Benchmark for C5H7FO4 (P21/c)

### Volume
| source | value | notes |
|---|---|---|
| r2SCAN+rVV10 | 8.48 Å³/atom | calculated |
| experiment | 9.04 Å³/atom | 120 K, diffraction |